Within rVV10, tetragonal LaC$_2$ (space group I4/mmm) is found to have an a-axis length of 3.975 Å and a unit cell dimension c of 6.610 Å. In the lab, it shows a = 3.94, c = 6.572 Å (body-centred tetragonal).

L21 Co$_2$TiGa was studied in optB88-vdW, where its a-axis length equals 5.820 Å. Experimentally, Co2TiGa (Fm-3m) has a = 5.848 Å (L2_1).

monoclinic TaCl$_3$ (space group C2/m) was studied in r2SCAN+D3, where its a-axis length equals 6.153 Å, its length of lattice vector b equals 9.830 Å, its unit cell dimension c equals 6.385 Å and its beta equals 106.51 deg.

Within B3LYP, NdAlGe (space group I41md) is found to have an a-axis length of 4.321 Å and a unit cell dimension c of 14.720 Å. Experimentally, it has a = 4.236, c = 14.657 Å (LaPtSi-type tetragonal, 300 K, powder XRD).